Calculated properties

Within DFT (r2SCAN), ZrWGe4 (space group P6422) is found to have an atomic volume of 16.4 Å³ per atom.
Within DFT (PBEsol), NaZr2N3 (space group Immm) is found to have an atomic volume of 12.1 Å³ per atom.
Within DFT (r2SCAN), Al4PdF15 (space group C2/c) is found to have an atomic volume of 11.0 Å³ per atom.
Within r2SCAN+rVV10, AlN (space group P4/nmm) is found to have an atomic volume of 11.7 Å³ per atom. In experiments on AlN (P63mc), the volume is 10.43 Å³/atom (diffraction).
Within r2SCAN+rVV10, MoB4 (space group R-3m) is found to have an atomic volume of 8.2 Å³ per atom.
chalcopyrite AlCuS2 was studied in r2SCAN+rVV10, where its atomic volume equals 18.2 Å³ per atom. Experiment gives it a volume of 18.57 Å³/atom (diffraction).
Within DFT (r2SCAN), IrOsTiMg (space group F-43m) is found to have an atomic volume of 14.6 Å³ per atom.
HeZr10Si6 (space group P-62m) (spin polarization neglected) was studied in DFT (r2SCAN), where its atomic volume equals 18.4 Å³ per atom.
Within DFT (r2SCAN), PtSbTe (space group P2_13) is found to have an atomic volume of 24.0 Å³ per atom.
Within DFT (r2SCAN), β-BiKSe2 is found to have an atomic volume of 30.6 Å³ per atom. As measured, it has a volume of 30.22 Å³/atom (298 K, diffraction).
Ir7Er4Ge6 (space group Im-3m) was studied in DFT (r2SCAN), where its atomic volume equals 16.9 Å³ per atom.
Mo6Zn5K4O25 (space group R3) was studied in DFT (r2SCAN), where its atomic volume equals 17.6 Å³ per atom.
Within DFT (r2SCAN), Nb2LiO4N (space group Cmcm) is found to have an atomic volume of 12.5 Å³ per atom.
Within DFT (r2SCAN), Au2Os2Hf3 (space group P4/mmm) is found to have an atomic volume of 17.5 Å³ per atom.
Within DFT (r2SCAN), InNi4Zr (space group F-43m) is found to have an atomic volume of 13.5 Å³ per atom.
Nb3Ru7O20 (space group Cmmm) was studied in DFT (r2SCAN), where its atomic volume equals 10.9 Å³ per atom.
CoMn4As4 (space group I4/m) was studied in DFT (r2SCAN), where its atomic volume equals 16.7 Å³ per atom.
Within DFT (r2SCAN), Heusler AlTaRu2 is found to have an atomic volume of 14.5 Å³ per atom.
HfTa2O7 (space group Pnna) was studied in DFT (r2SCAN), where its atomic volume equals 12.2 Å³ per atom.
Y2Te3 (space group C2/m) was studied in r2SCAN+rVV10, where its atomic volume equals 35.0 Å³ per atom.
NiCuTe2 (space group P-3m1) was studied in DFT (r2SCAN), where its atomic volume equals 19.4 Å³ per atom.
chalcopyrite AlAgTe2 was studied in DFT (r2SCAN), where its atomic volume equals 30.7 Å³ per atom. Experiment gives it a volume of 29.31 Å³/atom (diffraction).
Within r2SCAN+rVV10, SiTe2 (space group P2_1/c) is found to have an atomic volume of 35.5 Å³ per atom.
TlSbF6 (space group R-3) was studied in DFT (r2SCAN), where its atomic volume equals 16.1 Å³ per atom.
PtLa2 (space group Pnma) was studied in DFT (r2SCAN), where its atomic volume equals 30.8 Å³ per atom.
Cd4PoSe3 (space group I-42m) was studied in DFT (r2SCAN), where its atomic volume equals 30.9 Å³ per atom.
Within DFT (r2SCAN), Sc4C2SbHF (space group R3m) is found to have an atomic volume of 14.4 Å³ per atom.
CsTh2Te3 (space group P63/mmc) was studied in DFT (r2SCAN), where its atomic volume equals 37.9 Å³ per atom.
BaLa3Y2Sb2Te4 (space group P4/mmm) was studied in r2SCAN+rVV10, where its atomic volume equals 33.8 Å³ per atom.
Within hybrid DFT (HSE06), WCa2O5 (space group P2_1/c) is found to have an atomic volume of 12.9 Å³ per atom.
Re2TiNi2TeO14 (space group P-31c) was studied in r2SCAN+U+rVV10, where its atomic volume equals 12.9 Å³ per atom.
Be5Cu3PdRh (space group R3m) was studied in HSE06+D3, where its atomic volume equals 9.7 Å³ per atom.